Computed values

Task: estimate the MACE-MPA-0 (machine-learned potential) result for HfRuIrAl (F-43m) (+2% uniaxial strain along [111]).
Answer: strain energy 5.500 meV atom⁻¹ and σ (uniaxial, tension positive) 5.575 GPa

Task: estimate the PET-OMAD-S (machine-learned potential) result for Li2MgHgAs2 (P-4m2).
Answer: G_VRH 29.40 GPa, polycrystalline Young's modulus (Hill) 73.97 GPa, elastic modulus C11 92.73 GPa, elastic modulus C12 27.29 GPa, elastic modulus C13 33.37 GPa and elastic modulus C33 85.24 GPa

Task: estimate the LDA result for AgAlSn (F-43m).
Answer: atomic volume 21 Å³ per atom

Task: estimate the TM result for YCu4Ga (Cmmm) (remark: doubtful: it includes the strain energy of another functional's geometry).
Answer: formation energy from the elements -0.3 eV atom⁻¹

Task: estimate the r2SCAN result for HfNbAg (P4/nmm).
Answer: formation energy from the elements -0.1 eV atom⁻¹

Task: estimate the HSE06 result for Mg3Hg2Se5 (R3m) (in the Cd3Hg2Se5 lattice).
Answer: calculated electronic band gap 1.2 eV

Task: estimate the PBEsol result for HgMg2S3 (Cm).
Answer: calculated electronic band gap 1.1 eV

Q: What does r2SCAN give for CsCl-type PdCu?
A: The resistivity ρ at 300 K is 4 micro-ohm cm.
Experiment gives it a resistivity of 5.48 μΩ cm (polycrystal, 295 K, resistometry).

Q: What does LDA+U give for Li3PSe4 (I-42m)?
A: The K0 is 32 GPa.

Q: What does HSE06 give for NbVN2 (Imm2) (-1.2% uniaxial strain parallel to [001])?
A: The calculated electronic band gap is 0.0 eV.

Q: What does r2SCAN give for CsAg2ScP2O8 (P-3m1) (remark: doubtful)?
A: The harmonic mean of the directional hole effective masses is 4.187 m0.

Q: What does HSEsol give for BaMgPdCd (R3m)?
A: The calculated electronic band gap is 0.0 eV.

Task: estimate the r2SCAN+rVV10 result for Ni2CuAl (I4/mmm).
Answer: calculated electronic band gap 0.0 eV

Q: What does PET-MAD-S 1.6 (machine-learned potential) give for LuSc2F9 (R-3)?
A: The K0 is 88 GPa.

Task: estimate the r2SCAN result for Na2Al2SSe3 (C2) (in the Ag2Al2SSe3 lattice).
Answer: lowest zone-centre optic mode frequency (negative when imaginary) 43.98 cm⁻¹, orientationally averaged electronic relative permittivity εr,∞ 4.130 and mean long-wavelength refractive index 2.032

Task: estimate the SOGGA11-X result for CaO2 (C2/c).
Answer: calculated minimum direct band gap 7.936 eV